{"compound": "monoclinic PdPt2IrSi4", "space_group": "Pm", "method": "LDA", "density of states within about 0.2 eV of the Fermi level [states/eV per atom]": 0.225}
{"compound": "monoclinic TaLaBa2O6", "space_group": "C2/m", "system": "+1% [100] uniaxial strain", "method": "r2SCAN", "lattice constant a [Å]": 10.64, "lattice constant b [Å]": 6.084, "lattice constant c [Å]": 6.180, "density [g/cm³]": 7.054, "mean distance to the nearest neighbour [Å]": 2.181, "shortest distance from La to its first shell of neighbours [Å]": 2.381}
{"compound": "Cd2HgS2Te", "space_group": "Imm2", "method": "MACE-MPA-0 (machine-learned potential)", "shear modulus (Hill average) [GPa]": 14.02, "Young's modulus (Hill average) [GPa]": 37.80, "Poisson's ratio (Hill average)": 0.348, "longitudinal speed of sound in a polycrystal [km/s]": 3.229, "transverse speed of sound in a polycrystal [km/s]": 1.559, "elastic Debye temperature [K]": 168.6}
{"compound": "In3GaTe4", "system": "sheet", "method": "r2SCAN", "remark": "doubtful", "electron affinity [eV]": 4.0}
{"compound": "RuTi2O6", "space_group": "P312", "system": "on the lattice of TaTi2O6", "method": "HSE06", "net magnetic moment [μB/atom]": 0.2}
{"compound": "triclinic C50H56F4N4S2", "space_group": "P-1", "method": "rVV10", "lattice constant a [Å]": 6.978, "lattice constant b [Å]": 7.892, "lattice constant c [Å]": 20.28, "density [g/cm³]": 1.346, "mean distance to the nearest neighbour [Å]": 1.165, "experiment": "a = 7.096, b = 8.053, c = 21.148 Å (on the paper's own axes)"}
{"compound": "tetragonal InIr4Ca2Ge3", "space_group": "P-4m2", "system": "-3.6% [001] uniaxial strain", "method": "r2SCAN", "lattice constant a [Å]": 4.273, "lattice constant c [Å]": 10.17, "density [g/cm³]": 10.57, "mean distance to the nearest neighbour [Å]": 2.612, "shortest distance from Ca to its first shell of neighbours [Å]": 3.238, "longest distance from Ca to its first shell of neighbours [Å]": 3.381}
{"compound": "orthorhombic AgPt2PdO6", "space_group": "Cmmm", "system": "(001) plane strained biaxially by +2.4%", "method": "SCAN", "reflectance at 589 nm [%]": 37.87, "refractive index at 589 nm": 3.676, "extinction coefficient at 589 nm": 1.342, "refractive index at 193 nm": 1.634, "extinction coefficient at 193 nm": 1.449}
{"compound": "tetragonal Ni5Rh3", "space_group": "I-4m2", "method": "HSE06", "remark": "doubtful", "volume [Å³/atom]": 12}
{"compound": "tetragonal GaZnAg2Pd4", "space_group": "P4/mmm", "system": "constrained to the Pd4Ag2ZnHg lattice", "method": "r2SCAN", "bulk modulus [GPa]": 103}
{"compound": "hexagonal Cr3W2N5", "space_group": "P-6m2", "method": "PET-OMat-S (machine-learned potential)", "shear modulus (Hill average) [GPa]": 130.8, "Young's modulus (Hill average) [GPa]": 318.9, "elastic constant C11 [GPa]": 424.4, "elastic constant C12 [GPa]": 65.05, "elastic constant C13 [GPa]": 38.13, "elastic constant C33 [GPa]": 582.0}
{"compound": "In2Al3As3Sb2", "space_group": "Imm2", "system": "+1.5% biaxial strain in the (001) plane", "method": "PBE0", "theoretical smallest direct gap [eV]": 1.656}